DFT results

We ran PBEsol on Ge3 Hf3 N8 [R3] (remark: doubtful) and found that its c-axis lattice parameter is 6.470 Å.
When Mo1 Ti1 [R3̄m] is calculated with PBEsol (remark: doubtful), the c-axis lattice parameter is 12.11 Å.
When TaMo2N3 [P-3m1] (+1.5% biaxial strain in the (10-10) plane) is calculated with PBEsol, the c-axis lattice parameter is 17.35 Å, the crystallographic density Dx is 11.21 g/cc, the mean nearest-neighbor separation is 2.184 Å, the shortest Ta nearest-neighbour distance is 2.204 Å, the maximum first-shell Ta–neighbour separation r_max is 2.215 Å and the εzz (z normal to the (101̄0) plane) is -1.153 %.
When IrCo2Ni [P4/mmm] (at 16 GPa) is calculated with PBE (remark: doubtful), the c-axis lattice parameter is 6.861 Å.
When Co2AgAl2 [I4/mmm] is calculated with PBE (remark: doubtful), the c-axis lattice parameter is 16.61 Å.
When Au1 Bi1 I1 P1 [R3m] is calculated with PBEsol (remark: doubtful), the c-axis lattice parameter is 21.78 Å.
When C12 Cd1 Na1 [P6/mmm] is calculated with PBEsol (remark: doubtful), the c-axis lattice parameter is 11.33 Å.
We ran PBE on CaHCl [P4/nmm] (remark: doubtful) and found that its c-axis lattice parameter is 7.774 Å. Experiment gives it a = 3.843, c = 6.847 Å (PbFCl type).
We ran PBEsol on tetragonal PbTiO₃ (uniaxially strained by +4.5% along [110]) (remark: doubtful) and found that its c-axis lattice parameter is 4.010 Å, its crystallographic density Dx is 7.997 g/cc and its average Poisson strain is -2.158 %. Experimentally, unstrained PbTiO3 (P4mm) has a density of 7.9 g/cm³ (single crystal). Experimentally, unstrained PbTiO3 (tetragonal perovskite type, P4mm) has a = 3.896, c = 4.136 Å.
When O3 P2 [P3̄m1] is calculated with PBEsol (remark: doubtful), the c-axis lattice parameter is 6.649 Å.
When TiHf2S4Se2 [P-3m1] is calculated with PBE+D3(BJ) (remark: doubtful), the c-axis lattice parameter is 17.36 Å.
We ran rev-vdW-DF2 on B2NSb [P-6m2] (remark: doubtful) and found that its c-axis lattice parameter is 6.416 Å.
When Ni1 Te2 Zr6 [P6̄2m] ((101̄0)-plane biaxial strain: -1.6%) is calculated with LDA, the c-axis lattice parameter is 3.577 Å, the crystallographic density Dx is 8.022 g/cc, the mean nearest-neighbor separation is 2.748 Å, the shortest Ni nearest-neighbour distance is 2.542 Å, the maximum first-shell Ni–neighbour separation r_max is 2.560 Å and the εzz (z normal to the (101̄0) plane) is 1.322 %.
When B2 Co3 Zr1 [P6/mmm] (uniaxially strained by +1% along [112̄0]) is calculated with PBEsol, the c-axis lattice parameter is 2.977 Å, the crystallographic density Dx is 7.964 g/cc, the mean nearest-neighbor separation is 2.164 Å, the shortest B nearest-neighbour distance is 2.038 Å, the maximum first-shell B–neighbour separation r_max is 2.043 Å and the average Poisson strain is -0.316 %. Experimentally, unstrained B2 Co3 Zr1 (P6/mmm) has a = 4.863, c = 3.043 Å (diffraction).
We ran LDA on Tl3Mg [P63/mmc] (+1.5% uniaxial strain along [11-20]) and found that its c-axis lattice parameter is 5.353 Å, its crystallographic density Dx is 10.50 g/cc, its mean nearest-neighbor separation is 3.253 Å, its shortest Mg nearest-neighbour distance is 3.257 Å, its maximum first-shell Mg–neighbour separation r_max is 3.351 Å and its average Poisson strain is -0.724 %.
We ran r2SCAN on Hf3 O8 Zr1 [P4̄m2] ((100)-plane biaxial strain: -1%) and found that its c-axis lattice parameter is 10.27 Å, its crystallographic density Dx is 9.588 g/cc, its mean nearest-neighbor separation is 2.057 Å, its shortest O nearest-neighbour distance is 2.048 Å, its maximum first-shell O–neighbour separation r_max is 2.078 Å and its εzz (z normal to the (100) plane) is 0.793 %.
When L10 NiFe (uniaxially strained by +1.5% along [100]) is calculated with PBEsol, the c-axis lattice parameter is 3.506 Å, the crystallographic density Dx is 8.774 g/cc, the mean nearest-neighbor separation is 2.470 Å, the shortest Ni nearest-neighbour distance is 2.470 Å and the maximum first-shell Ni–neighbour separation r_max is 2.504 Å. In the lab, unstrained NiFe (tetrataenite, P4/mmm) shows a = 2.533, c = 3.582 Å (X-ray diffraction) and a density of 8.28 g/cm³.
When alpha-NaAlO₂ [R3̄m] (uniaxially strained by -1% along [11̄00]) is calculated with PBE, the c-axis lattice parameter is 16.10 Å, the crystallographic density Dx is 3.508 g/cc, the mean nearest-neighbor separation is 2.044 Å, the shortest Al nearest-neighbour distance is 1.939 Å, the maximum first-shell Al–neighbour separation r_max is 1.958 Å and the average Poisson strain is 0.196 %. As measured, NaAlO2 (α-NaFeO2 type, R-3m) has a density of 3.61 g/cm³ (high-pressure form, synthesised at 110 kbar and 900 C). As measured, unstrained NaAlO2 (α-NaFeO2 type, R-3m) has a = 2.868, c = 15.88 Å.
When Br6 Cd1 Cs2 Pb1 [P4/mmm] ((100)-plane biaxial strain: +1.5%) is calculated with r2SCAN, the c-axis lattice parameter is 11.51 Å, the crystallographic density Dx is 4.525 g/cc, the mean nearest-neighbor separation is 3.051 Å, the shortest Cd nearest-neighbour distance is 2.704 Å, the maximum first-shell Cd–neighbour separation r_max is 2.944 Å and the εzz (z normal to the (100) plane) is -0.586 %.
We ran rVV10 on C3 Ge1 Pb4 [P3m1] (remark: doubtful) and found that its c-axis lattice parameter is 13.66 Å.
When ReMoO6 [P6/mmm] (+3% biaxial strain in the (10-10) plane) is calculated with PBEsol, the c-axis lattice parameter is 7.792 Å, the crystallographic density Dx is 5.056 g/cc, the mean nearest-neighbor separation is 1.902 Å, the shortest Re nearest-neighbour distance is 1.887 Å, the maximum first-shell Re–neighbour separation r_max is 1.941 Å and the εzz (z normal to the (101̄0) plane) is -0.971 %.
We ran PBEsol on Zr4TaC5 [I4/mmm] (+1.6% uniaxial strain along [100]) and found that its c-axis lattice parameter is 23.04 Å, its crystallographic density Dx is 8.079 g/cc, its mean nearest-neighbor separation is 2.275 Å, its shortest C nearest-neighbour distance is 2.213 Å, its maximum first-shell C–neighbour separation r_max is 2.381 Å and its average Poisson strain is -0.345 %.
When Cd1 Mg2 Te4 Zn1 [P4̄2m] (uniaxially strained by +1% along [100]) is calculated with PBEsol, the c-axis lattice parameter is 6.341 Å, the crystallographic density Dx is 4.745 g/cc, the mean nearest-neighbor separation is 2.705 Å, the shortest Te nearest-neighbour distance is 2.653 Å, the maximum first-shell Te–neighbour separation r_max is 2.812 Å and the average Poisson strain is -0.395 %.
When KNaMg2As2 [P4mm] (+1.5% biaxial strain in the (100) plane) is calculated with PBEsol, the c-axis lattice parameter is 7.577 Å, the crystallographic density Dx is 2.850 g/cc, the mean nearest-neighbor separation is 2.900 Å, the shortest Mg nearest-neighbour distance is 2.692 Å, the maximum first-shell Mg–neighbour separation r_max is 2.728 Å and the εzz (z normal to the (100) plane) is -0.525 %.